Calculated properties

PW91 predicts that a (10-10) thin film of CuNiTe2 (about 7 Å thick, with Se for the outermost Te) has a N(E) within ~0.2 eV of EF of 0.815 states/eV per atom.
LDA gives an isolated sheet of Fe2AsCl (P4mm) (2 layers) a N(E) within ~0.2 eV of EF of 0.480 states/eV per atom, a spin polarisation near the Fermi level of 42.98 % and a largest single-site spin moment (m_max) of 2.326 Bohr magnetons.
LDA predicts that the PtZnAl4(100) surface (I422) (12.3 Å film) (remark: doubtful) has a N(E) within ~0.2 eV of EF of 0.427 states/eV per atom.
PBE predicts that the (11-20) surface of Nb3W2Mo (P3m1) (6.8 Å film) has a N(E) within ~0.2 eV of EF of 1.059 states/eV per atom.
PBEsol predicts that the (100) surface of ZrCuSiP (P4/nmm) (5.3 Å film) has a N(E) within ~0.2 eV of EF of 0.700 states/eV per atom.
rev-vdW-DF2 gives an isolated sheet of 1T-ferrous chloride (P-3m1) (1 layer) a N(E) within ~0.2 eV of EF of 0.803 states/eV per atom, a spin polarisation near the Fermi level of -100 % and a largest single-site spin moment (m_max) of 3.499 Bohr magnetons.
PBE gives β-FeB (Pnma) a N(E) within ~0.2 eV of EF of 0.798 states/eV per atom, a spin polarisation near the Fermi level of -72.16 % and a largest single-site spin moment (m_max) of 1.233 Bohr magnetons. Measurements on it find an ordered moment of 1.1 μB (for Fe, 4 K, magnetisation).
PBEsol predicts that the (010) surface of PtCu3 (C2/m) (6.8 Å film) has a N(E) within ~0.2 eV of EF of 0.413 states/eV per atom.
optB88-vdW gives a (10-10) slab of PtSb2 (platinum diantimonide) (P-3m1) (13.8 Å film) a N(E) within ~0.2 eV of EF of 0.497 states/eV per atom.
PBEsol predicts that the Hf5ZrN6(100) surface (C2/m) (6.8 Å film) has a N(E) within ~0.2 eV of EF of 0.348 states/eV per atom.
BLYP gives the (010) surface of ZrP2 (Pnma) (7.0 Å film) a N(E) within ~0.2 eV of EF of 0.268 states/eV per atom.
r2SCAN gives the NbMoN2(11-20) surface (P3m1) (7.3 Å film) a N(E) within ~0.2 eV of EF of 0.573 states/eV per atom.
PBE predicts that the Sn2CGe(10-10) surface (P6_3mc) (6.8 Å film) has a N(E) within ~0.2 eV of EF of 0.363 states/eV per atom.
r2SCAN predicts that the (10-10) surface of HfTi2C3 (P-3m1) (5.5 Å film) has a N(E) within ~0.2 eV of EF of 0.686 states/eV per atom.
PBEsol predicts that the θ-Al2Cu(101) surface (9.5 Å film) has a N(E) within ~0.2 eV of EF of 0.399 states/eV per atom.
PW91 gives the (100) surface of Cu4Al3 (C2/m) (8.4 Å film) a N(E) within ~0.2 eV of EF of 0.308 states/eV per atom.
PBE gives the CoNi2Si6(11-20) surface (P-3m1) (5.7 Å film) a N(E) within ~0.2 eV of EF of 0.537 states/eV per atom.
PBEsol predicts that a (110) slab of TiAl (titanium aluminide) (Pmmm) (9.5 Å film) has a N(E) within ~0.2 eV of EF of 1.147 states/eV per atom.
PBE predicts that the (110) surface of fluorite-type PtAl2 (Fm-3m) (10.5 Å film) (remark: doubtful) has a N(E) within ~0.2 eV of EF of 0.438 states/eV per atom.
PBEsol gives a (10-10) slab of MoN (molybdenum mononitride) (P6_3/mmc) (7.4 Å film) a N(E) within ~0.2 eV of EF of 0.619 states/eV per atom.
optB88-vdW predicts that the CoRhAl2(110) surface (P4/mmm) (8.3 Å film) has a N(E) within ~0.2 eV of EF of 0.558 states/eV per atom, a spin polarisation near the Fermi level of -10.29 % and a largest single-site spin moment (m_max) of 0.249 Bohr magnetons.
PBEsol gives CaF2-type cobalt disilicide a N(E) within ~0.2 eV of EF of 0.331 states/eV per atom and a ⟨vF⟩ of 7.720 10⁵ m/s.
r2SCAN gives the (11-20) surface of rhombohedral Bi (R-3m) (4.6 Å film) a N(E) within ~0.2 eV of EF of 0.296 states/eV per atom.
PBE predicts that the Li2PtGa(110) surface (F-43m) (4.2 Å film) has a N(E) within ~0.2 eV of EF of 0.332 states/eV per atom.